Computed values

O [R-3] was studied in r2SCAN+D4, where its volume per atom equals 12.3 Å³ per atom.
Within r2SCAN+U+rVV10, MoVO5 [P4/n] is found to have a volume per atom of 12.7 Å³ per atom. In the lab, MoVO5 (P4/n) shows a volume of 13.30 Å³/atom (diffraction).
TaCrMn2O6 [R3] was studied in r2SCAN+U, where its volume per atom equals 11.2 Å³ per atom.
LiSiBO4 [P3_121] was studied in r2SCAN, where its volume per atom equals 9.9 Å³ per atom. Experiment gives LiSiBO4 (I-4) a volume of 9.29 Å³/atom (diffraction).
Within r2SCAN, BAsO3 [R3] is found to have a volume per atom of 19.4 Å³ per atom.
Within PBE, SmFe2SiC [Cmcm] is found to have a volume per atom of 13.7 Å³ per atom.
Within r2SCAN+rVV10, TlPrTe2 [R-3m] is found to have a volume per atom of 36.5 Å³ per atom.
Sn2PtCdO6 [Cmmm] was studied in HSE06, where its volume per atom equals 12.5 Å³ per atom.
Within r2SCAN, LiNi3Si [R3m] is found to have a volume per atom of 10.3 Å³ per atom.
Bi3ThO4F5 [P4/n] was studied in r2SCAN, where its volume per atom equals 14.3 Å³ per atom.
AlMnAu2 [Pmma] was studied in r2SCAN, where its volume per atom equals 16.3 Å³ per atom.
Ni4GeAs3 [P6_3/mmc] was studied in r2SCAN, where its volume per atom equals 14.0 Å³ per atom.
AuAgF4 [I4/mcm] was studied in PBE, where its volume per atom equals 15.9 Å³ per atom. In experiments on it, the volume is 15.12 Å³/atom (diffraction).
Within HSE06, AlBO3 [P2_1/c] is found to have a volume per atom of 7.7 Å³ per atom. Measurements on AlBO3 (R-3c) find a volume of 7.91 Å³/atom (diffraction).
SeOBr2 [C2/c] was studied in r2SCAN+D4, where its volume per atom equals 27.8 Å³ per atom.
FeNaK2O2 [P4/nmm] was studied in r2SCAN, where its volume per atom equals 19.9 Å³ per atom.
Within r2SCAN, Nb3MnN3 [Pm-3m] is found to have a volume per atom of 11.7 Å³ per atom.
Al5Ti2Si [I-4m2] was studied in r2SCAN, where its volume per atom equals 15.1 Å³ per atom.
Tl3TaS4 [I-43m] was studied in PBE, where its volume per atom equals 30.1 Å³ per atom. In experiments on it, the volume is 28.20 Å³/atom (diffraction).
Within PBE, Mo2TaB2 [P4/mbm] is found to have a volume per atom of 11.8 Å³ per atom.
inverse Heusler AlNiCo2 was studied in r2SCAN, where its volume per atom equals 11.3 Å³ per atom.
Within PBE, Ta3GeC [Pnma] (no spin) is found to have a volume per atom of 14.8 Å³ per atom.
Ta2VNi3 [P63/mmc] was studied in r2SCAN, where its volume per atom equals 13.2 Å³ per atom.
Within r2SCAN+rVV10, Mg4OF6 [P63mc] is found to have a volume per atom of 10.0 Å³ per atom.
ThCm2O5 [R-3m] was studied in r2SCAN, where its volume per atom equals 14.9 Å³ per atom.
Within r2SCAN+rVV10, Fe2OCl4·4H2O [P-42m] is found to have a volume per atom of 15.0 Å³ per atom.
Within r2SCAN, NiBaNaH3 [P6_3/mmc] is found to have a volume per atom of 14.4 Å³ per atom.
alpha-BiB3O6 [C2] was studied in PBE, where its volume per atom equals 12.4 Å³ per atom. As measured, it has a volume of 11.13 Å³/atom (diffraction).
2H-LiNbS2 [P63/mmc] was studied in PBE, where its volume per atom equals 15.9 Å³ per atom. In the lab, LiNbS2 (P63/mmc) shows a volume of 15.49 Å³/atom (diffraction).
Within r2SCAN+rVV10, RhNiGdSi2 [I-4m2] is found to have a volume per atom of 15.7 Å³ per atom.
Within r2SCAN, MnFe2B3 [C2] is found to have a volume per atom of 8.2 Å³ per atom.
InZnLa [P6_3/mmc] was studied in r2SCAN, where its volume per atom equals 25.9 Å³ per atom.